DFT results

Q: What does SevenNet-l3i5 (machine-learned potential) give for tetragonal TiCo₂Al (space group P4/mmm, tetragonal)?
A: The V/N is 12.5 Å³ per atom.

Q: What does PET-OMAD-S (machine-learned potential) give for cubic RbO₄Cl (space group F4̄3m, cubic) (under biaxial strain of -1.2% in the (001) plane)?
A: The V/N is 18.4 Å³ per atom.
When unstrained RbO4Cl (F-43m) is measured, the volume is 18.65 Å³/atom (diffraction).